crystal	symmetry	case	functional	remark	result	experiment
Cd1 Mg1 S1 Se1	P3m1, No. 156	-	PBEsol	-	lowest zone-centre optic mode frequency (negative when imaginary) 56.65 cm-1; Tr(κ_L)/3 at room temperature 8.117 W/m·K; κ_L perpendicular to c at room temperature 9.055 W/m·K; lattice thermal conductivity in the c direction at room temperature 6.240 W/m·K; mean phonon thermal conductivity κ_ph at room temperature, excluding phonon-isotope scattering 8.348 W/m·K	-
Ga4 N3 Sb1	Pm, No. 6	-	PBEsol	-	electronic DOS in a window of about ±0.2 eV centered on the Fermi energy 0.190 states/eV per atom	-
In1 Na1 Te2	C2, No. 5	-	PBEsol	-	compression modulus 25 GPa	-
KSePS	Cc	-	PBE0	-	calculated band gap E_g 3.15 eV	-
Ba1 Ga2 Mg1 Zn1	I-4m2, No. 119	-	HSE06	-	calculated band gap E_g 0.00 eV	-
Mg1 N1 Y3	Pm-3m, No. 221	(001) in-plane biaxial strain of -3%	PET-OMAD-S (machine-learned potential)	without LO-TO splitting	ω_max(Γ) 423 cm-1	-
S1 Te4 Zn5	R3m, No. 160	applied [11-20]–[0001] shear of +2.25%	r²SCAN	-	strain energy 0.968 meV atom⁻¹; shearing stress 0.516 GPa	-
Al3 Pd1 Rh2	P4/mmm, No. 123	-	PET-OMAD-S (machine-learned potential)	-	E_form -1.02 eV per atom	-
Mg1 Ti2 Zr3	P4/mmm, No. 123	-	PBEsol	-	E_form 0.02 eV per atom	-
chalcopyrite copper aluminum ditelluride	-	-	LDA	-	average volume per atom 26.4 Å^3/atom	-
Ca2 Mg1 Se3	P-3m1, No. 164	keeping the Ca2MgS3 lattice	M08-HX	-	calculated band gap E_g 4.98 eV	-
HfAgNiCu	Pmmm	-	r²SCAN	-	calculated band gap E_g 0.00 eV	-
Hf1 Ni5	Cmmm, No. 65	-	HSE06	-	average volume per atom 11.9 Å^3/atom	-
P1 Ru1 Sr1	P4/nmm, No. 129	-	SevenNet-0 (machine-learned potential)	-	compression modulus 40 GPa	-
Pt2 Y2 Zn1	Immm, No. 71	-	HSE03	-	calculated band gap E_g 0.00 eV	-
Be4 S1 Se3	Amm2, No. 38	-	AM05	doubtful: it includes the strain energy of another functional's geometry	E_form -0.75 eV per atom	-
Br1 Cs1 I3 Pb1 Rb1	Imm2, No. 44	-	r²SCAN	-	electron band mass 0.22 m_e	-
Ca2LaNbO6	R3	-	GAM	doubtful	electron band mass 8.52 m_e	-
Al2 B1 La1 Ru2	P4/mmm, No. 123	-	optB88-vdW	-	average volume per atom 17.1 Å^3/atom	volume 16.73 Å³/atom (295 K, diffraction)
As2 Ca1	P2_1/m, No. 11	-	r²SCAN	-	lattice parameter a 4.427 Å; cell length b 3.753 Å; unit-cell parameter c 8.917 Å; ρ 4.552 g/cm³; avg. NN distance r_NN 2.689 Å; mean separation ⟨d⟩ between arsenic and its 12 closest neighbors 3.267 Å	-
Cs3TaS2Po2	Fmm2	-	mBEEF	-	calculated band gap E_g 1.96 eV	-
Br2 Cl1 F4 I1 Na4	Amm2, No. 38	-	SevenNet-l3i5 (machine-learned potential)	-	compression modulus 17 GPa	-
As2 Ga7 Sb5	R3m, No. 160	-	PBEsol	-	c44 29.39 GPa; VRH Poisson's ratio 0.258; theoretical Vickers hardness (H_v, empirical model) 4.815 GPa; longitudinal sound velocity v_l (polycrystalline) 4.212 km s⁻¹; v_t (polycrystal) 2.407 km s⁻¹; Debye temperature from elastic constants 265.9 K	-
S7 Se1 Sn2 Ta2	P3m1, No. 156	+1.5% strain along [11-20], no Poisson relaxation	r²SCAN+D3(BJ)	-	avg. NN distance r_NN 2.523 Å; distance from sulfur to the closest atom in its first coordination shell 2.488 Å; largest S–ligand distance in the first coordination shell 2.549 Å	-